rock-salt TiN in Fm-3m was studied in RPBE, where its average volume per atom equals 9.8 Å^3/atom. In the lab, it shows a volume of 9.51 Å³/atom (diffraction).
Pb5SSe2Te2 in R3m (ε_biax = +2.4% in the (0001) plane) was studied in LAK, where its electron effective mass equals 0.18 m0.